Sc4AsPSb2 (P4/mmm) | r2SCAN | lattice constant a: 3.999 Å | lattice constant c: 5.663 Å | density: 4.852 g/cm³ | mean distance to the nearest neighbour: 2.828 Å | mean distance from As to its 6 nearest neighbours: 2.829 Å | mean distance from P to its 6 nearest neighbours: 2.829 Å
Ag₁₂InSn₃ (P4/mmm), neutral missing silver atom (site 4 of 5), 32-atom cell, from the pure elements | PET-OMat-S (machine-learned potential) | formation energy: 0.38 eV
Pt₂B, (010)-oriented film, about 8 Å thick | r2SCAN (remark: doubtful) | density of states within about 0.2 eV of the Fermi level: 0.269 states/eV per atom
Mg₂LaNi₉ (R3̄m) | r2SCAN | lattice constant a: 4.867 Å | lattice constant c: 23.52 Å [measured: a = 4.923 Å (PuNi3 type)]
Mg₃Y₄Ru₂ (P2/m), (110) facet, 13.6 Å film | AM05 | density of states within about 0.2 eV of the Fermi level: 0.792 states/eV per atom
HfTiN2 (P63/mmc), (11-20) surface, 4.6 Å film | PBEsol | density of states within about 0.2 eV of the Fermi level: 0.640 states/eV per atom
TaMn₂B₄ (Immm), (010) facet, 6.2 Å film | HSE06 | net magnetic moment: 0.81 μB per atom
Fe₂ZnAl (I4̄m2) | vdW-DF2 | net magnetic moment: 1.11 μB per atom
MgHf₂S₄ (C2/m), (110) facet, 10.2 Å film | PBEsol | work function: 4.13 eV
SnPt₄S₁₀ (P1̄), indium at the platinum position (site 2 of 2), 1 in 8 | r2SCAN+rVV10 | lattice constant a: 3.599 Å | lattice constant b: 8.174 Å | lattice constant c: 10.91 Å | mean distance from the doped site to its 6 nearest neighbours: 2.580 Å | change in volume per atom: -0.504 %
GaAlNAs (P222₁), (110) facet, 7.1 Å film | PBEsol | ionization potential: 4.95 eV
Sr₃Ir₂Ga₄ (C2/m) | PBEsol (remark: without LO-TO splitting) | highest zone-center phonon frequency: 238 cm⁻¹
NiC₂N₂S₂ (C2/m) | HSEsol | largest spin moment on one atom: 1.547 μB [measured: ordered moment = 1.75 μB (for Ni, 1.5 K, neutron powder diffraction)]
CsScUSe₅ (Cmcm), neutral interstitial scandium, 32-atom cell, from the pure elements | PBEsol | formation energy: -0.59 eV
LuIr₃B₂ (P6/mmm), strontium at the lutetium position, 1 in 6 | r2SCAN-L | density of states within about 0.4 eV of the Fermi level: 0.335 states/eV per atom
potassium tetrafluoromanganate(III) (KMnF₄) (P2₁/c), neutral interstitial potassium, 24-atom cell | r2SCAN+rVV10 | net spin moment of the cell: 17 μB | largest spin moment on one atom: 3.892 μB